formula & space group & case & functional & volume [Å³/atom] & measured \\
\hline
Al2AsSb & R3m & - & SevenNet-0 (machine-learned potential) & 27 & - \\
Fe1 Ge1 O6 Pb1 Ta1 & F$\bar{4}$3m & - & PET-OMat-S (machine-learned potential) & 12 & - \\
Sn$_{6}$In$_{3}$CuAu$_{2}$ & #8 & - & DFT (PBE) & 27 & - \\
copper(I) gallium oxide & #160 & under an applied pressure of 1.5 GPa & LDA+U & 11 & CuGaO2 (R-3m) at ambient pressure: volume = 11.32 Å³/atom (diffraction) \\